Simulation summary

crystal  space group  system  functional  volume [Å³/atom]  measured
ordered Hf0.5Zr0.5Si2C3  Cm, no. 8  -  r2SCAN  12.1  -
alpha-AuTi  -  +0.8% uniaxial strain along [001]  HSE06  16.7  unstrained AuTi (Pm-3m): volume = 17.23 Å³/atom (diffraction)
Zr2Se  P63/mmc, no. 194  -  HSE06  21.6  Zr2Se (Pnnm): volume = 19.91 Å³/atom (diffraction)
B2 PdSc  -  -  LDA  16.8  volume = 17.69 Å³/atom (diffraction)
Ga2IrRu  Fm-3m, no. 225  -  TM  13.5  -
Ga2InBP4  R3m, no. 160  -0.5% biaxial strain in the (0001) plane  PBEsol  19.0  -
Ni2LiIO6  R3, no. 146  -  SevenNet-0 (machine-learned potential)  10.9  -
SnAl4Ni  P4/mmm, no. 123  -  TM  18.0  -
Fe3Ru3TiHf2Ge3  Imm2, no. 44  -  SevenNet-0 (machine-learned potential)  14.1  -
TaTe4  P4/mcc, no. 124  -0.8% uniaxial strain along [001]  optB88-vdW  30.9  unstrained TaTe4 (P4cc): volume = 28.89 Å³/atom (diffraction)
Mo2Ti2N3  I4/mmm, no. 139  -  OFR2  10.6  -
ordered Ge0.75Si0.25  P-4m2, no. 115  at 4 GPa  PBEsol  21.2  -
Mg4Cu3AgAl4  P2/m  -  r2SCAN  16.2  -
SrCs2F4  I4/mmm, no. 139  at 4 GPa  HSE06  22.1  -
ordered In0.25Al0.75Se  P63mc, no. 186  at 3 GPa  HSE06+D3(BJ)  23.1  -
ordered Cs2AuSb0.5As0.5  Amm2, no. 38  -  HSE06  40.5  -